Computed values

compound; symmetry; system; method; volume per atom [Å³ per atom]; experiment
orthorhombic AgKO2; Pmmm, orthorhombic; -2% (001) biaxial strain; r²SCAN; 15; -
tetragonal ordered Ti0.5Hf2.5Ta2; P4/mmm, tetragonal; -; PET-OMat-S (machine-learned potential); 20; -
hexagonal K6AsBi; P-6m2, hexagonal; +0.5% (10-10) biaxial strain; r²SCAN; 42; -
C12H12N2Te2; P-1; at 3 GPa; HSE06+D3; 10; C12H12N2Te2 (P-1) at ambient pressure: volume = 11.63 Å³/atom (93 K, diffraction)
NdCuSi; P4/nmm; -; GGA-PBEsol; 19; NdCuSi (P63/mmc): volume = 20.01 Å³/atom (diffraction)
W3Pt; Pm-3n; -1% biaxial strain in the (001) plane; r²SCAN; 16; -
tetragonal RuPrBa2O6; P4/mmm, tetragonal; uniaxially strained by +1.5% along [100]; MACE-MPA-0 (machine-learned potential); 16; -
trigonal SnHf4S3Se7; P3m1, trigonal; -; HSE06+D3; 25; -